DFT results

HSE03 predicts that tetragonal RuCuAg2 (space group P4mm) has a mean atomic volume of 15.0 Å³/atom.

PET-OMat-S (machine-learned potential) gives Ni8LiCu3 (space group P-3m1) a mean atomic volume of 11.0 Å³/atom.

DFT (r2SCAN) predicts that tetragonal SnCd4Te5 (space group I4/mmm) has a mean atomic volume of 28.8 Å³/atom.

rev-vdW-DF2 gives trigonal AlPSiSe (space group P3m1) a mean atomic volume of 22.8 Å³/atom.

r2SCAN+SOC gives tetragonal AlIr2ZrY (space group I-4m2) (uniaxial [001] strain of +2.4%) a mean atomic volume of 20.0 Å³/atom.

DFT (PBEsol) predicts that Ru4Al3In9 (space group P1) (+2.4% biaxial strain in the (001) plane) has a mean atomic volume of 21.3 Å³/atom.

When SrS (Fm-3m) is measured, the volume is 27.14 Å³/atom (diffraction). DFT (PBEsol) predicts that NaCl-type strontium sulfide has a mean atomic volume of 26.7 Å³/atom.

DFT (r2SCAN) predicts that CdRu2Al3 (space group P4/mmm) has a mean atomic volume of 14.9 Å³/atom.

rSCAN gives ScInN2 (space group P-4m2) (-1.5% uniaxial strain along [001]) a mean atomic volume of 15.0 Å³/atom.

Experiment gives unstrained Ru (P63/mmc) a volume of 13.57 Å³/atom (diffraction). GFN1-xTB (tight binding) predicts that hcp ruthenium (uniaxial [0001] strain of +1.5%) has a mean atomic volume of 14.2 Å³/atom.

OFR2 predicts that SiZrCN (space group R3m) has a mean atomic volume of 10.3 Å³/atom.

r2SCAN+D3(BJ)+SOC predicts that monoclinic ThCaRb2Se4 (space group P2/m) has a mean atomic volume of 31.9 Å³/atom.

r2SCAN+D3(BJ) predicts that CdZn2S3 (space group P31m) has a mean atomic volume of 21.1 Å³/atom.

hybrid DFT (HSE06) predicts that cubic GaV6Sb (space group Pm-3) has a mean atomic volume of 14.0 Å³/atom.

TM predicts that rhombohedral Mg3Ba3AsN2H3 (space group R3) has a mean atomic volume of 18.4 Å³/atom.

DFT (LDA) predicts that monoclinic CdBa2B2O6 (space group C2/m) has a mean atomic volume of 12.9 Å³/atom.